First-principles data

r²SCAN gives Re4Os5B in P2/m an average volume per atom of 13.5 Å^3/atom. r²SCAN predicts that TiHf5C5 in C2/m, #12 has an average volume per atom of 13.2 Å^3/atom. r²SCAN gives a (0001) slab of NiNaO2 in P3121, #152 a surface energy σ of 0.83 J/m2. r²SCAN+DMFT at 600 K with a fixed double counting, paramagnetic gives TiCa2 in P2/c, #13 (double counting: fixed, bands: r2scan, kelvin: 600) a gap in the paramagnetic DMFT spectral function of 0.0 eV, a DMFT long-time local moment along one axis in the paramagnetic state, maximum over sites of 1.28 μB and a largest equal-time local moment along one axis in DMFT of 2.05 μB. When VLi3O4 (Pmn21) is measured, the optical gap is 3.87 eV (single crystal, UV-visible transmission edge). QSGW with the vertex predicts that βII-VLi3O4 has a vertex-corrected QSGW band gap of 7.52 eV and a minimum direct band gap from QSGW with vertex corrections of 7.58 eV. r²SCAN gives Zn3PtO5 in C2/m an average volume per atom of 10.8 Å^3/atom. HSE gives Rh2CoSe4 in Fd-3m, #227 a theoretical minimum direct band gap of 1.29 eV. r²SCAN predicts that InAg2Ge in F-43m, #216 has an average volume per atom of 19.7 Å^3/atom. r²SCAN+rVV10 predicts that TaNF2 in P4/nmm, #129 has a density ρ of 8.43 g/cm3, an energy relative to competing phases of 204 meV/atom and an atomization energy per atom of 6.14 eV atom⁻¹. r²SCAN+rVV10 gives GeIr2O7 in P-421m, #113 a formation enthalpy of -1.12 eV atom⁻¹. r²SCAN+rVV10 gives CuSbSe2 in P3m1, #156 an average volume per atom of 23.2 Å^3/atom. r²SCAN+U predicts that Ti2Y2CaO7 in Cm, #8 has a formation enthalpy of -3.52 eV atom⁻¹.